| compound | symmetry | system | theory | result | lab value |
|---|---|---|---|---|---|
| LaRuSi | P4/nmm | - | r²SCAN+rVV10 | volume 21.2 Å³ per atom | volume = 20.92 Å³/atom (diffraction) |
| AgCdGaTe3 | Cm | - | HSE06+D3 | calculated least direct gap 0.84 eV; density 6.07 g/cm³; energy above competing phases 24 meV/atom | - |
| MgAl2 | I4_1/amd | - | r²SCAN | share of sunlight that a flat surface absorbs 13 %; plasmonic quality −ε1/ε2 at 300 nm 4.12; reflectance at 300 nm 88 %; transmittance of daylight through a film 10 nm thick 10 % | - |
| PdPt3S4 | Cmmm | temperature: 300 | Boltzmann equation in PET-MAD, on a structure that the potential relaxed and DFT didn't | mean lattice thermal conductivity at 300 K by the Boltzmann equation in a learned potential 44.29 W/(m K); lattice thermal conductivity in its best direction at 300 K by the Boltzmann equation in a learned potential 52.34 W/(m K); lattice thermal conductivity in its worst direction at 300 K by the Boltzmann equation in a learned potential 32.65 W/(m K); ratio of the best direction's lattice thermal conductivity to the worst's at 300 K by the Boltzmann equation in a learned potential 1.60; mean lattice thermal conductivity with one isotope of each element at 300 K by the Boltzmann equation in a learned potential 46.55 W/(m K); mean width of the phonons, as a share of their frequency, at 300 K by the Boltzmann equation in a learned potential 0.3 % | - |